DFT results

Within PBEsol, ZrWGe2 (P-6m2, no. 187) (remark: without LO-TO splitting) is found to have a maximum zone-center phonon frequency (no LO-TO splitting) of 271 cm^-1.
B2 NiAl (Pm-3m, no. 221) (at a pressure of 5 GPa) was studied in PET-OMAD-S (machine-learned potential) (remark: without LO-TO splitting), where its maximum zone-center phonon frequency (no LO-TO splitting) equals 316 cm^-1.
Within PET-OMAD-S (machine-learned potential), HfNbC2 (I41/amd, no. 141) (remark: without LO-TO splitting) is found to have a maximum zone-center phonon frequency (no LO-TO splitting) of 610 cm^-1.
GaAlSb2 (P-4m2, no. 115) (at a pressure of 6 GPa) was studied in PET-OMAD-S+D3(BJ) (machine-learned potential) (remark: without LO-TO splitting), where its maximum zone-center phonon frequency (no LO-TO splitting) equals 371 cm^-1.
Within PBE, L10 NiCu (remark: without LO-TO splitting) is found to have a maximum zone-center phonon frequency (no LO-TO splitting) of 300 cm^-1.
Within PBEsol, A15 Nb3Sb (remark: without LO-TO splitting) is found to have a maximum zone-center phonon frequency (no LO-TO splitting) of 248 cm^-1. Experimentally, it has a highest zone-centre phonon of 257 cm⁻¹ (single crystal, 283 K, Raman scattering).
AuBiIn (F-43m) was studied in PBEsol (remark: without LO-TO splitting), where its maximum zone-center phonon frequency (no LO-TO splitting) equals 99 cm^-1.
Within PBEsol, MgCdS2 (P3m1) (-1.5% uniaxial strain along [0001]) (remark: without LO-TO splitting) is found to have a maximum zone-center phonon frequency (no LO-TO splitting) of 331 cm^-1.
B3 AlAs (at a pressure of 2 GPa) was studied in PBEsol (remark: without LO-TO splitting), where its maximum zone-center phonon frequency (no LO-TO splitting) equals 364 cm^-1. In the lab, AlAs (zinc blende, F-43m) at ambient pressure shows a highest zone-centre phonon of 363 cm⁻¹ (Raman).
Within PBEsol, GaBP2 (P-4m2, no. 115) (at a pressure of 4.5 GPa) (remark: without LO-TO splitting) is found to have a maximum zone-center phonon frequency (no LO-TO splitting) of 698 cm^-1.
Within r2SCAN, NiSi2 (Fm-3m) (at 6 GPa) (remark: without LO-TO splitting) is found to have a maximum zone-center phonon frequency (no LO-TO splitting) of 356 cm^-1.
MoSi2-type Ti2Pd (I4/mmm) (-1.5% biaxial strain in the (001) plane) was studied in PBEsol (remark: without LO-TO splitting), where its maximum zone-center phonon frequency (no LO-TO splitting) equals 316 cm^-1.
Within PBEsol, HfP2 (P6/mmm) (remark: without LO-TO splitting) is found to have a maximum zone-center phonon frequency (no LO-TO splitting) of 297 cm^-1.
Within SevenNet-0 (machine-learned potential), ceria (CeO2) (Fm-3m, no. 225) (biaxially strained by -1% in the (001) plane) (remark: without LO-TO splitting) is found to have a maximum zone-center phonon frequency (no LO-TO splitting) of 425 cm^-1. As measured, unstrained CeO2 (cubic fluorite, Fm-3m) has a highest zone-centre phonon of 462 cm⁻¹ (powder, Raman spectroscopy).
rock-salt PbSe was studied in LDA (remark: without LO-TO splitting), where its maximum zone-center phonon frequency (no LO-TO splitting) equals 56 cm^-1. Experiment gives it a zone-centre TO phonon of 5.4 meV (far-infrared reflection).
Within PET-MAD-S 1.6 (machine-learned potential), Sn2GeSi (P-4m2, no. 115) (remark: without LO-TO splitting) is found to have a maximum zone-center phonon frequency (no LO-TO splitting) of 324 cm^-1.
LiI (Fm-3m, no. 225) (at a pressure of 0.5 GPa) was studied in PBEsol (remark: without LO-TO splitting), where its maximum zone-center phonon frequency (no LO-TO splitting) equals 174 cm^-1. Experiment gives LiI (Fm-3m) a highest zone-centre phonon of 144 cm⁻¹ (film, far-infrared transmission).
rock-salt TlI was studied in PET-OMAD-S (machine-learned potential) (remark: without LO-TO splitting), where its maximum zone-center phonon frequency (no LO-TO splitting) equals 52 cm^-1. Experiment gives TlI (CsCl type, Pm-3m) a zone-centre TO phonon of 52 cm⁻¹.
L12 ScAl3 (Pm-3m) (at 2.5 GPa) was studied in LDA (remark: without LO-TO splitting), where its maximum zone-center phonon frequency (no LO-TO splitting) equals 358 cm^-1.
Within PBEsol, CuAlSe2 (R-3m, no. 166) (remark: without LO-TO splitting) is found to have a maximum zone-center phonon frequency (no LO-TO splitting) of 373 cm^-1.
Within PBEsol, LiHgP (F-43m) (remark: without LO-TO splitting) is found to have a maximum zone-center phonon frequency (no LO-TO splitting) of 267 cm^-1.
Within AM05, hexagonal close-packed Y (remark: without LO-TO splitting) is found to have a maximum zone-center phonon frequency (no LO-TO splitting) of 155 cm^-1.
Within PBE, white tin (Sn) (biaxially strained by +1.5% in the (001) plane) (remark: without LO-TO splitting) is found to have a maximum zone-center phonon frequency (no LO-TO splitting) of 109 cm^-1. When unstrained Sn (β-Sn, I41/amd) is measured, the highest zone-centre phonon is 132.5 cm⁻¹ (Γ5 mode, neutron scattering).
WTaCSi (P3m1, no. 156) was studied in r2SCAN (remark: without LO-TO splitting), where its maximum zone-center phonon frequency (no LO-TO splitting) equals 640 cm^-1.